## Ba3Co10O17 [R-3m]
r2SCAN+rVV10 results
G: 53 GPa
Young's modulus: 139 GPa

## InAg6Li12(3-1-21) surface [No. 148]
r²SCAN results
surface energy per unit area: 0.7 J/m2

## Fe3CoAl4 [P4/mmm], (104) surface
r²SCAN results
surface energy per unit area: 2.1 J/m2

## MgInGaO4 [R3m], gap: HSE06, wavelength: 589, thickness: 500
r2SCAN with independent particles and HSE06's gap, where absorption reaches 1 per μm results
remark: by direct transitions alone, 0.19 eV above the indirect gap
absorption onset (α = 1 μm⁻¹): 3.94 eV

## La2Te4O11 [C2/c], (001) surface
r²SCAN results
remark: with the H2O split
H2O adsorption energy at a metal or metalloid cation site: -0.60 eV

## Zr4Sr23BaO32 [No. 65], pH: 7
a Pourbaix diagram (r2SCAN, with tabulated energies of ions and oxides) results
energy above the Pourbaix hull at pH = 7 and E = 1.23 V: 0.78 eV per atom
mole fraction of constituent elements other than O and H leached or evolved as gas at 1.23 V, pH 7: 86 %
volume ratio of oxygen-containing solid products to the parent phase at pH 7 and 1.23 V: 0.1

## V15InCa16O48 [No. 2]
r2SCAN+U results
bulk modulus K: 182 GPa

## HfAl2 [Fd-3m], (211) surface
r²SCAN results
surface energy per unit area: 1.8 J/m2

## Zn4Se3S [No. 160], interstitial manganese
r2SCAN, against HSE06's band edges results
depth of the donor charge transition level from the CBM: 0.27 eV
trap depth of the deepest defect level, relative to the nearest band edge: 0.87 eV

## MgB4 [No. 62]
HSE06 results
volume per atom: 9 Å3/atom
experiment: volume = 9.04 Å³/atom (diffraction)

## TiHfPb2O6 [No. 107]
r²SCAN results
density ρ: 9.15 g/cc
E_hull (compound itself excluded from the hull): 26 meV/atom
cohesive energy: 6.01 eV per atom

## OsAsSe [No. 14]
r²SCAN results
density ρ: 10.68 g/cc
E_hull (compound itself excluded from the hull): 23 meV/atom
cohesive energy: 4.78 eV per atom
experiment: density = 10.77 g/cm³ (arsenopyrite type, 298 K, X-ray density)

## Bi5HfLa3 [No. 193]
r2SCAN+rVV10 results
ΔHf: -1.0 eV per atom

## MgZnO2 [I-42d]
DD-r2SCANH with spin-orbit coupling results
calculated band gap: 5.2 eV
experiment: Mg0.5Zn0.5O (alloy): band gap = 4.5 eV (film)

## Ga7AlO12 [P-1], (110) surface
r²SCAN results
VBM depth below vacuum: 7.2 eV

## MoTi7N8(100) surface [No. 225]
r²SCAN results
meta-GGA (r2SCAN) adsorption energy for *F: -1.735 eV